Simulation summary

1. cerium ruthenium silicide CeRu2Si2 in I4/mmm, -3% biaxial strain in the (100) plane: MACE-MPA-0 (machine-learned potential) energy relative to the unstrained cell 17.94 meV/atom, mean in-plane stress, positive in tension -5.826 GPa
2. intermetallic AuCuSn2 in P-3m1, -2.4% biaxial strain in the (10-10) plane, other dimensions held: DFT-PBE mean distance to the nearest neighbour 2.666 Å, shortest distance from Cu to its first shell of neighbours 2.604 Å, longest distance from Cu to its first shell of neighbours 2.733 Å
3. ordered Ta0.4Nb0.6C in P-6m2: revTPSS (remark: doubtful: it includes the strain energy of another functional's geometry) formation energy -0.3 eV/atom
4. GeBr4 in P-43m, +1.5% biaxial strain in the (001) plane: r2SCAN+D3(BJ) (remark: doubtful) mean electron effective mass 0.58 m_e
5. wurtzite GaAs in P63mc, -1.5% uniaxial strain along [11-20]: bond-order (force field) (remark: without LO-TO splitting) highest zone-center phonon frequency 312 cm-1; vs experimental value: GaAs (P63mc): highest zone-centre phonon 267 cm⁻¹ (nanostructure, Raman scattering at room temperature)
6. molybdenum platinum sulfide MoPtS4 in P-6m2: DFT-PBEsol (remark: doubtful: it includes the strain energy of another functional's geometry) formation energy -0.4 eV/atom
7. ordered Mg0.5Zn0.5O in R-3m, -1% biaxial strain in the (0001) plane: DFT-PBE strain normal to the (0001) plane 0.578 %
8. calcium titanium tin oxide Ca2TiSnO6 in P4/mmm: rigid-ion Morse (force field) lowest optical phonon at the zone centre (negative if imaginary) 72.54 cm⁻¹